DFT results

- tetragonal LiAl2AsS2 (#119): r2SCAN meta-GGA E_form -1.15 eV per atom
- PtSnO4 (P-421m), (110) surface: r2SCAN meta-GGA E_surf 1.49 J m-2
- rhombohedral Li2Ga3N3H2 (#160), (0001) slab: r2SCAN meta-GGA E_surf 0.79 J m-2
- cubic Li4PdAu3 (#229): r2SCAN meta-GGA second-highest principal plasma energy divided by the highest 1, α_sol (flat surface) 20 %, CIELAB a* − b* -2.0
- Y3InRh4O12 (R3): r²SCAN with the gap of HSE06, with independent particles film extinction coefficient at 193 nm 1.23, real part of the film's complex refractive index at 193 nm 2.25
- LiCa3Al6O12 (R3m): r2SCAN meta-GGA compression modulus 47 GPa
- tetragonal MgHfN2 (#141): HSE06 hybrid DFT E_form -1.54 eV per atom
- WS2 (P63/mmc): HSE06+D3 volume per atom 16.8 Å³ per atom; vs experiment: volume = 17.68 Å³/atom (diffraction)
- tetragonal GaAsSe4 (#82): r²SCAN+rVV10 theoretical E_gap 0.92 eV
- LiGa2TaN4 (Pc): r2SCAN meta-GGA net magnetic moment μ 0.00 μB/atom
- cubic Na4Al4Ge12Si7 (#217): HSE06 hybrid DFT theoretical min. direct gap 0.98 eV
- monoclinic PaRuGe (#11): r2SCAN meta-GGA E_form -0.69 eV per atom
- Ta5Nb3O12 (P1): HSE06 hybrid DFT theoretical min. direct gap 1.11 eV, bandgap calculated with spin–orbit coupling (SOC) 0.97 eV, ρ_calc 8.41 g cm⁻³, formation energy with respect to competing phases -2 meV/atom
- cubic Nb6AlSn (#200): DFT (PBEsol) compression modulus 172 GPa
- rhombohedral Cr3VO6 (#155): r²SCAN+U+rVV10 volume per atom 9.8 Å³ per atom
- triclinic Hg9Sc2Ge4F24 (#2), wavelength: 633, thickness: 10: r²SCAN+D4, from the optical spectrum intraband plasma energy ħω_p 4.60 eV